AsHgIO3 (space group P-1, No. 2) by r2SCAN+rVV10 -> atomic volume 20.0 Å3/atom
Al2HgTe4 (space group I-4, No. 82) by r2SCAN+rVV10 -> atomic volume 32.1 Å3/atom
NbRb3S3Te (space group F-43m, No. 216) by r2SCAN+rVV10 -> atomic volume 34.5 Å3/atom
Zn5NiS5 (space group I-4) by HSE -> atomic volume 18.3 Å3/atom
O50Si24 (space group P4/mmm, No. 123) by r²SCAN -> atomic volume 22.8 Å3/atom
Ag3O6PbZn2 (space group C2/m, No. 12) by r2SCANh -> atomic volume 13.4 Å3/atom
TaTe4Tl3 (space group I-43m, No. 217) by r2SCAN+rVV10 -> atomic volume 35.6 Å3/atom
HfMgPt5 (space group P4/mmm, No. 123) by r²SCAN -> atomic volume 17.0 Å3/atom
Nb2GeB3 (space group Cmcm) by r²SCAN -> atomic volume 10.9 Å3/atom
Ba7Ru8O32 (space group P1) by r²SCAN -> atomic volume 17.6 Å3/atom
Ni3Cd2Ga2 (space group I4/mmm) by r²SCAN -> atomic volume 14.0 Å3/atom
NiPtAl2 (space group Fm-3m) by r²SCAN -> atomic volume 13.2 Å3/atom
zircon-type hafnium(IV) silicate by GGA-PBEsol -> atomic volume 10.8 Å3/atom [experiment: volume 10.73 Å³/atom (diffraction)]
InMg5Sb4 (space group Cm, No. 8) by r²SCAN -> atomic volume 27.1 Å3/atom
CaNb2O4 (space group Pbcm, No. 57) by r²SCAN -> atomic volume 12.6 Å3/atom [experiment: volume 12.55 Å³/atom (diffraction)]
Li2La8Si6O24(O2) (space group P-6) by r²SCAN -> atomic volume 14.2 Å3/atom
Ba3Hf4O12Sr (space group Im-3m, No. 229) by r²SCAN -> atomic volume 14.4 Å3/atom
AsCs8Mo3O16 (space group P1, No. 1) by r2SCAN+U -> atomic volume 23.1 Å3/atom
ferberite (ferrous tungstate) (space group P2/c, No. 13) by r²SCAN -> atomic volume 11.0 Å3/atom [experiment: volume 11.66 Å³/atom (diffraction)]
Rh6RuTe8 (space group P-3m1, No. 164) by r2SCAN+rVV10 -> atomic volume 20.8 Å3/atom
CuIn11O48W12 (space group Cm, No. 8) by r2SCAN+U -> atomic volume 12.1 Å3/atom
KPb5ScO12 (space group Cm) by r2SCAN+rVV10 -> atomic volume 15.7 Å3/atom
I6Na2Pa (space group Pnnm, No. 58) by r2SCAN+rVV10 -> atomic volume 40.4 Å3/atom
FeIn15P16 (space group I-43m, No. 217) by r2SCAN+rVV10 -> atomic volume 25.1 Å3/atom